Computed values

At the LDA level, WRh3 (Pmmn, no. 59) shows a density of states within about 0.2 eV of the Fermi level of 0.837 states/eV per atom. At the PBEsol level, the (100) surface of PbTe3 (P4/nmm) (6.7 Å film) shows a computed band gap of 0.00 eV. At the optB88-vdW level, the neutral point defect Ni_Ir in CaIrNi (C2/m, no. 12) (36-atom cell, from the pure elements) (remark: doubtful: it includes the strain energy of another functional's geometry) shows a formation energy of 0.45 eV. According to r2SCAN, Ga substituting for Sn (site 1 of 2) in Au4Ag5InSn2 (P3m1) (1 in 8) has a substitution energy of -0.51 eV. At the r2SCAN level, the neutral point defect H_i in CaLa2Ru (C2/m, no. 12) (24-atom cell) (remark: doubtful: the cells may differ in a second way, such as a distortion that only some of them made, so their differences needn't come from the stated change) shows a largest shift of a host atom of 0.428 Å. At the r2SCAN level, the neutral point defect V_Sb (site 2 of 4) in In6AlSb7 (I-4m2, no. 119) (28-atom cell, from the pure elements) shows a formation energy of 2.36 eV. At the HSE06 level, V5Al3(100) (I4/mmm, no. 139) (7.3 Å film) shows a density of states within about 0.2 eV of the Fermi level of 0.529 states/eV per atom. At the HSE06 level, Cd3ZnSe3Te(010) (Cm, no. 8) (4.3 Å film) shows an ionization potential of 6.38 eV. At the HSE06+D3(BJ) level, ThOHCl (R-3m, no. 166) shows a computed band gap of 5.25 eV. At the optB88-vdW level, the point defect Pd_Zn in LiNbO3-type ZnSnO3 (R3c, no. 161) (1 in 8) shows a net spin moment of the cell of 1.971 μB and a largest spin moment on one atom of 1.185 μB. When TeVO4 (P21/c) is measured, a = 4.381, b = 13.509, c = 5.442 Å (monoclinic beta, 300 K, synchrotron powder XRD, on the paper's own axes). According to r2SCAN, α-TeVO4 (P21/c, no. 14) has a lattice constant a of 5.110 Å, a lattice constant b of 4.938 Å, a lattice constant c of 12.67 Å, a density of 5.244 g/cm³, a mean distance to the nearest neighbour of 1.837 Å and a β of the conventional cell of 106.1 °. According to PET-MAD-S 1.6+D3(BJ) (machine-learned potential), BaAgAuF12 (Pmm2, no. 25) has a volume of 16.5 Å³ per atom. According to r2SCAN, the point defect Br_S (site 3 of 3) in La3AgSnS7 (P63, no. 173) (1 in 28) (remark: doubtful: a missing or small moment may come from starting with too little spin, or none) has a computed widest gap near the Fermi level of 1.999 eV and a computed gap between filled and empty levels of 0.000 eV. According to rev-vdW-DF2, Nb6CN2(10-10) (P-31m, no. 162) (18.4 Å film) has a density of states within about 0.2 eV of the Fermi level of 0.565 states/eV per atom. According to HSEsol, LuO2 (C2/m, no. 12) has a computed widest gap near the Fermi level of 5.934 eV and a computed gap between filled and empty levels of 5.934 eV. According to PET-MAD-S 1.6 (machine-learned potential), Bi6SbAs3Se4 (P1, no. 1) has a shear modulus (Hill average) of 14.73 GPa, a Young's modulus (Hill average) of 38.50 GPa, a highest zone-centre vibration of the computed cell of 209.1 cm⁻¹, an energy of mixing from Bi3Sb2Se2 and Bi3As2Se2 in the C2/m structure of 5.003 meV/atom, a Poisson's ratio (Hill average) of 0.307 and a longitudinal speed of sound in a polycrystal of 2.651 km/s. Experiment gives undoped Bi2CuO4 (JCPDS 84-1969 phase, P4/ncc) a band gap of 1.72 eV (powder, UV-vis diffuse reflectance). According to HSE06, the point defect Sb_Bi in kusachiite (Bi2CuO4) (1 in 8) (remark: not the ground state) has a computed widest gap near the Fermi level of 2.468 eV, a computed gap between filled and empty levels of 2.468 eV, a net spin moment of the cell of 4 μB and a largest spin moment on one atom of 0.715 μB. According to r2SCAN, FrZnI3 (Cmc21) has a volume of 45.4 Å³ per atom. At the HSE06 level, the (0001) surface of InSnBr3 (R-3) (14.2 Å film) shows an ionization potential of 5.44 eV. According to OFR2, the point defect Cu_Pd in B20 PdAl (1 in 16) has a density of states within about 0.4 eV of the Fermi level of 0.225 states/eV per atom. According to PET-OMAD-S (machine-learned potential), a neutral Au vacancy (site 3 of 7) in Au12In3Bi (Amm2) (32-atom cell, from the pure elements) has a formation energy of 0.32 eV. According to r2SCAN, Mn4Co3Ni(100) (I4/mmm, no. 139) (10.0 Å film) has a surface energy of 2.36 J/m². In experiments on LaCr2Si2C (P4/mmm), a = 4.063, c = 5.43 Å (polycrystal, powder XRD). At the PBEsol level, LaCr2Si2C (P4/mmm) shows a lattice constant a of 3.968 Å, a lattice constant c of 5.384 Å, a density of 6.092 g/cm³, a mean distance to the nearest neighbour of 2.252 Å and a mean distance from Si to its 14 nearest neighbours of 2.859 Å. According to mBEEF, the (001) surface of SrHN (Cmcm) (10.8 Å film) has a surface energy of 0.32 J/m².